Computed values

When SnInAu2Co (P3m1, #156) is calculated with PBEsol, the density of states N(E) averaged over approximately EF ± 0.2 eV is 1.066 states/eV per atom, the degree of spin polarisation around EF is -62.91 % and the largest on-site spin moment is 1.571 μ_B.

When NiIr7 (C2/m, #12) ((100) biaxial strain, ε = +2.4%) is calculated with PBEsol, the density of states N(E) averaged over approximately EF ± 0.2 eV is 1.172 states/eV per atom, the energy relative to the unstrained structure is 35.54 meV per atom and the average in-plane stress (tensile positive) is 16.30 GPa.

We ran LDA on Al (Fm-3m, #225) (at 4 GPa) and found that its density of states N(E) averaged over approximately EF ± 0.2 eV is 0.380 states/eV per atom, its mean magnitude of the group velocity on the Fermi surface is 14.90 10⁵ m/s, its Drude plasma energy ħω_p averaged over directions is 12.55 eV and its ρ × λ (directional average) is 4.921 10⁻¹⁶ Ω m². As measured, Al (Fm-3m) at ambient pressure has a plasma energy of 12.3 eV (Drude fit to optical data) and a product of resistivity and mean free path of 7.6 10⁻¹⁶ Ω m² (single crystal, by Fuchs' model, residual resistivity against thickness).

We ran LDA on ordered Sn0.5Ge0.5 (Pmma, #51) (at 6 GPa) (remark: doubtful) and found that its density of states N(E) averaged over approximately EF ± 0.2 eV is 0.064 states/eV per atom.

When Sn2CuPd (Pnnm, #58) is calculated with PBEsol, the density of states N(E) averaged over approximately EF ± 0.2 eV is 0.352 states/eV per atom.

When a two-dimensional structure of SnTa3S8 (lattice parameters set to Ti3SnS8 values) is calculated with PBEsol (remark: doubtful), the density of states N(E) averaged over approximately EF ± 0.2 eV is 0.503 states/eV per atom.

When GaIn4PAs4 (I4mm, #107) (uniaxial strain ∥ [100]: -4.5%) is calculated with PBEsol, the density of states N(E) averaged over approximately EF ± 0.2 eV is 0.499 states/eV per atom, the energy relative to the unstrained structure is 8.364 meV per atom and the axial stress under uniaxial loading (tensile positive) is -2.909 GPa.

When melonite (NiTe2) ((10-10) biaxial strain, ε = +0.75%) is calculated with LDA, the density of states N(E) averaged over approximately EF ± 0.2 eV is 0.543 states/eV per atom, the mean magnitude of the group velocity on the Fermi surface is 6.094 10⁵ m/s, the energy relative to the unstrained structure is 0.944 meV per atom and the average in-plane stress (tensile positive) is 0.855 GPa.

When WSO6 (P4/mmm) is calculated with PBE, the density of states N(E) averaged over approximately EF ± 0.2 eV is 0.582 states/eV per atom.

We ran LDA on VTiCN (P4/mmm) (+1% uniaxial strain along [001]) and found that its density of states N(E) averaged over approximately EF ± 0.2 eV is 0.519 states/eV per atom, its mean magnitude of the group velocity on the Fermi surface is 5.023 10⁵ m/s and its axial stress under uniaxial loading (tensile positive) is 6.396 GPa.

When AuSr2C (Cmcm, #63) is calculated with r²SCAN, the density of states N(E) averaged over approximately EF ± 0.2 eV is 0.689 states/eV per atom.

We ran r²SCAN on Li6CSe (P-6m2) (at 9 GPa) and found that its density of states N(E) averaged over approximately EF ± 0.2 eV is 0.091 states/eV per atom.

We ran PBE on PbAl2SnO6 (P-3m1) (on the lattice of PbAl2TiO6) and found that its density of states N(E) averaged over approximately EF ± 0.2 eV is 0.143 states/eV per atom.

We ran PBEsol on MgCuO2 (P-6m2, #187) and found that its density of states N(E) averaged over approximately EF ± 0.2 eV is 0.437 states/eV per atom and its mean magnitude of the group velocity on the Fermi surface is 2.994 10⁵ m/s.

When ordered Hf0.2Zr0.8N (Immm, #71) is calculated with SCAN, the density of states N(E) averaged over approximately EF ± 0.2 eV is 0.306 states/eV per atom.

We ran PBEsol on VSi4C5 (P3m1) and found that its density of states N(E) averaged over approximately EF ± 0.2 eV is 0.258 states/eV per atom, its degree of spin polarisation around EF is -11.78 % and its largest on-site spin moment is 0.408 μ_B.

We ran PBE on Ta (Im-3m) and found that its density of states N(E) averaged over approximately EF ± 0.2 eV is 1.348 states/eV per atom, its mean magnitude of the group velocity on the Fermi surface is 5.879 10⁵ m/s, its Drude plasma energy ħω_p averaged over directions is 8.730 eV and its ρ × λ (directional average) is 4.284 10⁻¹⁶ Ω m². Experimentally, it has a plasma energy of 7.2 eV (295 K, Drude fit).

When SnMgO2I2 (Pmm2, #25) is calculated with LDA, the density of states N(E) averaged over approximately EF ± 0.2 eV is 0.211 states/eV per atom.

We ran PW91 on YB6 (Pm-3m, #221) (lattice parameters set to LaB6 values) and found that its density of states N(E) averaged over approximately EF ± 0.2 eV is 0.126 states/eV per atom.

When VPtNi (C2/c) (+2.4% biaxial strain in the (001) plane, other dimensions held) is calculated with PBEsol, the density of states N(E) averaged over approximately EF ± 0.2 eV is 0.815 states/eV per atom, the energy relative to the unstrained structure is 25.61 meV per atom and the average in-plane stress (tensile positive) is 12.80 GPa.

When MnCoLaSi2 (I-4m2, #119) is calculated with LAK, the density of states N(E) averaged over approximately EF ± 0.2 eV is 0.538 states/eV per atom, the degree of spin polarisation around EF is 50.09 % and the largest on-site spin moment is 3.160 μ_B.

When Bi-IV ((001) biaxial strain, ε = +1%) is calculated with PBE, the density of states N(E) averaged over approximately EF ± 0.2 eV is 0.528 states/eV per atom, the energy relative to the unstrained structure is 1.172 meV per atom and the average in-plane stress (tensile positive) is 0.649 GPa.

When ordered Ga0.5Al0.5 (R-3m, #166) ((10-10) biaxial strain, ε = +1.5%) is calculated with PBEsol, the density of states N(E) averaged over approximately EF ± 0.2 eV is 0.408 states/eV per atom and the average in-plane stress (tensile positive) is 1.129 GPa.

We ran GFN1-xTB (tight binding) on SnSi4CGe4 (R3m, #160) and found that its density of states N(E) averaged over approximately EF ± 0.2 eV is 0.116 states/eV per atom.